First-principles data

formula, symmetry, case, experiment, method, remark, result
ZnSiO3, Ibam, +1.5% biaxial strain in the (001) plane, -, HSE06@PBE, -, theoretical band gap 5.37 eV
Pt9Al2Ge, P-3m1, -, -, SevenNet-l3i5 (machine-learned potential), without LO-TO splitting, highest optical phonon frequency at Γ 225 cm-1
Al1 C1 Hf1 Nb1, P-3m1, -, -, r2SCAN, -, a-axis length 3.185 angstrom; c 14.12 angstrom; ρ 8.314 g/cc; mean NN distance 2.385 angstrom; shortest Hf–neighbor distance in the first coordination shell 2.235 angstrom; largest Hf–ligand distance in the first coordination shell 2.235 angstrom
layered hexagonal AlN, P6₃/mmc, +1.5% (10-10) biaxial strain, unstrained AlN (P63mc): volume 10.43 Å³/atom (diffraction), r2SCAN, -, average volume per atom 9.9 Å^3/atom
Al1 Co1, P6₃/mmc, -, -, PBE, -, net magnetic moment μ 0.33 μB per atom
gamma-Si₃N₄, Fd-3m, -, -, MACE-MPA-0 (machine-learned potential), -, energy relative to the P31c phase 145.9 meV per atom
Al1 In3 P4, P-43m, -, -, PBE, -, average volume per atom 24.9 Å^3/atom
Al1 Cu1, P4/mmm, -, Al1 Cu1 (C2/m): volume 14.03 Å³/atom (diffraction), MACE-MPA-0 (machine-learned potential), -, average volume per atom 13.4 Å^3/atom
Bi2 Se1, P-3m1, uniaxial strain ε = +1.2% along [11-20], -, GFN1-xTB (tight binding), doubtful: it relaxed to a cell whose proportions differ from the given one's by over 8%, elastic strain energy -21.53 meV per atom; applied uniaxial stress (σ > 0 for tension) 0.281 GPa
Cr1 Mo1 O6, -, sheet, -, rSCAN, doubtful, CBM depth below vacuum 7.69 eV
Hf2 Mg1 O5, Cmcm, -, -, SevenNet-l3i5 (machine-learned potential), -, incompressibility 149 GPa
ScCoBC, P4mm, -, -, MACE-MPA-0 (machine-learned potential), -, lowest ω_opt(Γ) (< 0 if imaginary) 88.62 cm-1